Experiment gives InAs (F-43m) a volume of 27.79 Å³/atom (diffraction). With DFT-LDA, we obtain for wurtzite InAs (P63mc) a volume of 27.5 Å³/atom. Calculations on Sr3HfTi2O9 (strontium hafnium titanium oxide) (P4/mmm) (at 16 GPa) with DFT-LDA yield a theoretical band gap of 1.90 eV. Calculations on Sb6SeTe8 (Cm) (+1.2% shear strain between [010] and [001]) with PBE+D3(BJ) yield a mean distance to the nearest neighbour of 2.983 Å, a shortest distance from Se to its first shell of neighbours of 2.798 Å and a longest distance from Se to its first shell of neighbours of 2.852 Å. Calculations on Pb2InPO6 (Pmm2) with DFT (PBE) yield a mean electron mass of 0.29 m_e. With PBE+D3(BJ), we obtain for Al2SeS (P-6m2) (+1.6% biaxial strain in the (0001) plane) a lattice constant a of 3.694 Å, a lattice constant c of 15.89 Å, a density of 2.917 g/cm³, a mean distance to the nearest neighbour of 2.398 Å, a shortest distance from Al to its first shell of neighbours of 2.354 Å and a longest distance from Al to its first shell of neighbours of 2.568 Å. With SevenNet-l3i5 (machine-learned potential), we obtain for CeNi4Si (Cmmm) (-1.5% biaxial strain in the (001) plane) an energy relative to the unstrained cell of 4.688 meV/atom and a mean in-plane stress, positive in tension of -3.740 GPa. Calculations on a sheet of B2PN (+1.5% biaxial strain in its plane) with r2SCAN meta-GGA yield an electron affinity of 3.04 eV. With r2SCAN+rVV10, we obtain for barium monoferrite (BaFe2S4) (I4/m) (+0.8% biaxial strain in the (001) plane) a hole mass (harmonic mean over directions) of 1.741 m_e and a largest spin moment on one atom of 3.249 μB. Calculations on the Sc-Fe-Pd compound ScFePd (Imma) with revPBE yield a net moment of 0.72 μB/atom. With r2SCAN meta-GGA, we obtain for aluminum thiophosphate (P-42c) (+3% biaxial strain in the (001) plane, other dimensions held) a theoretical band gap of 2.91 eV. Calculations on rubidium auride (Pm-3m) with LAK (remark: without LO-TO splitting) yield a top optical phonon of 67 cm-1. With PET-MAD-S 1.6 (machine-learned potential), we obtain for MgZnTi2O6 (magnesium zinc titanium oxide) (R3) a volume of 10.3 Å³/atom. Calculations on KLaTi2O6 (potassium lanthanum titanium oxide) (P4/mmm) with DFT (PBEsol) yield a bulk modulus of 190 GPa. Experiment gives unstrained HgS (red HgS, P3121) a band gap of 2.1 eV. With HSE06@PBE, we obtain for cinnabar (mercury sulfide) (-2.25% biaxial strain in the (10-10) plane) a theoretical smallest direct gap of 1.887 eV. With r2SCAN meta-GGA, we obtain for Li2AgVO4 (lithium silver vanadium oxide) (P-6m2) a theoretical band gap of 0.00 eV. Calculations on CdZn2S3 (cadmium zinc sulfide) (P3m1) (-2.4% uniaxial strain along [1-100]) with PET-OMat-S (machine-learned potential) yield an energy relative to the unstrained cell of 2.736 meV/atom and a uniaxial stress, positive in tension of -1.650 GPa.